How well do first-principles methods describe BiFeO3 (R3c)?

Density. Calculations give 8.97 g/cm³ with DFT (LDA). Measurements give 8.33 g/cm³ (rhombohedral R3c, powder, X-ray density, XRD Rietveld) and 8.37 g/cm³.

Lattice constant a. Calculations give 5.379 Å with DFT (LDA). In the lab it is 5.578 Å (rhombohedral, powder, XRD Rietveld), 5.58 Å (rhombohedrally distorted perovskite, bulk, hexagonal axes), 5.581 Å (rhombohedral perovskite, powder, calcined at 800 C, multiphase sample, XRD Rietveld) and 5.575 Å (polycrystal, 300 K, time-of-flight neutron diffraction).

Lattice constant c. Calculations give 13.06 Å with DFT (LDA). Measurements give 13.862 Å (rhombohedral, powder, XRD Rietveld), 13.869 Å (298 K, hexagonal axes), 13.857 Å (powder X-ray diffraction) and 13.878 Å (diffraction).

Volume. Calculations give 12.94 Å³/atom with SevenNet-l3i5 (machine-learned potential) and 10.91 Å³/atom with DFT (LDA). Experiment gives 12.36 Å³/atom (296 K, diffraction), 12.40 Å³/atom (10 K, diffraction), 12.47 Å³/atom (295 K, diffraction) and 12.46 Å³/atom (298 K, diffraction).